evGW0 gives CaMg₂N₂ [P3̄m1] a calculated band gap of 3.92 eV. Measurements on CaMg2N2 (P-3m1) find a band gap of 3.25 eV (powder, optical reflectance). HSE06+D3 gives ZnIn2Se4 [P-3m1] a calculated band gap of 0.90 eV. When ZnIn2Se4 (I-4) is measured, the band gap is 1.82 eV. r2SCAN+rVV10 gives Cs₂CuNbTe₄ [Fddd] a calculated band gap of 0.95 eV. HSE06 hybrid DFT predicts that Sr₂MgWO₆ [I4/m] has a calculated band gap of 4.56 eV. In experiments on it, the optical gap is 3.6 eV (onset of absorption, approximate). r2SCAN meta-GGA predicts that trirutile Ta₂VO₆ has a calculated band gap of 0.51 eV. HSE06 hybrid DFT gives Ga₈BiAs₇ [F4̄3m] a calculated band gap of 0.57 eV. HSE06 hybrid DFT predicts that ordered Cd₀.₂Zn₀.₈Te [I4̄] has a calculated band gap of 2.00 eV. DFT (PBEsol) gives TaSiAs [P4/nmm] a calculated band gap of 0.00 eV. HSE06 hybrid DFT predicts that kuksite (Pb₃Zn₃(TeO₆)(PO₄)₂) has a calculated band gap of 4.72 eV. Measurements on it find a band gap of 4.9 eV (trigonal). HSE06 hybrid DFT gives GeS [Cmcm] a calculated band gap of 0.58 eV. When GeS (orthorhombic layered, Pnma) is measured, the band gap is 1.69 eV (80 K, optical absorption). HSE06 hybrid DFT predicts that Ba₃InSe₄Cl [I4/mcm] has a calculated band gap of 3.34 eV. HSE06 hybrid DFT gives Na5NbO5 [C2/c] a calculated band gap of 4.18 eV. HSE06 hybrid DFT gives Bi₂MnScO₆ [P2₁/c] a calculated band gap of 2.40 eV. DD-r2SCANH with spin-orbit coupling gives ordered PbZr₀.₅Ti₀.₅O₃ [R3] a calculated band gap of 4.10 eV. HSE06 hybrid DFT gives SrTiTeO₆ [P312] a calculated band gap of 4.39 eV. HSE06 hybrid DFT gives RbNbCl₆ [C2/c] a calculated band gap of 3.31 eV. HSE06 hybrid DFT gives Gd₃Ga₅O₁₂ [Ia3̄d] a calculated band gap of 5.17 eV. In experiments on it, the band gap is 5.66 eV (single crystal, spectroscopic ellipsometry and transmittance). r2SCAN meta-GGA predicts that cubic diamond (C) has a calculated band gap of 4.36 eV. In the lab, it shows a band gap of 5.45 eV (diamond). r2SCAN meta-GGA predicts that La₂Cu₄Zn₅ [Fmmm] has a calculated band gap of 0.00 eV. an optimally tuned hybrid with spin-orbit coupling predicts that ordered Mg₀.₂₅Zn₀.₇₅Te [I4̄2m] has a calculated band gap of 2.60 eV. Measurements on Mg0.25Zn0.75Te (alloy, F-43m) find a band gap of 2.4 eV (UV-vis-NIR transmittance). r2SCANh predicts that BaCaTi2O6 [P4/mmm] has a calculated band gap of 3.09 eV. HSE06 hybrid DFT predicts that CaBr₂·2H₂O [C2/m] has a calculated band gap of 5.94 eV. HSE06 hybrid DFT gives Na₆WP₄ [P6₃mc] a calculated band gap of 1.88 eV. HSE06 hybrid DFT predicts that SrBeF4 [P21/c] has a calculated band gap of 10.08 eV. r2SCAN meta-GGA gives Ba₂S₃ [I4₁md] a calculated band gap of 1.87 eV. r2SCAN meta-GGA gives orthorhombic antiperovskite Ba₃GeO a calculated band gap of 0.50 eV. Experiment gives it a band gap of 0.58 eV (orthorhombic inverse perovskite, ceramic, 300 K, diffuse reflectance). r2SCAN meta-GGA gives Zr₆MnTe₂ [P6̄2m] a calculated band gap of 0.00 eV. HSE06 hybrid DFT gives Sr₂MnSbO₆ [I4/m] a calculated band gap of 1.96 eV. r2SCAN meta-GGA gives TiZnGa2 [P4/mmm] a calculated band gap of 0.00 eV. HSE06 hybrid DFT predicts that Tl₂Cu₂HfS₄ [C2/m] has a calculated band gap of 1.19 eV. HSE06 hybrid DFT predicts that HfSnSi₄O₁₂ [C2/c] has a calculated band gap of 5.26 eV. HSE06 hybrid DFT predicts that titanite-type CaAlSiO₄F has a calculated band gap of 7.27 eV.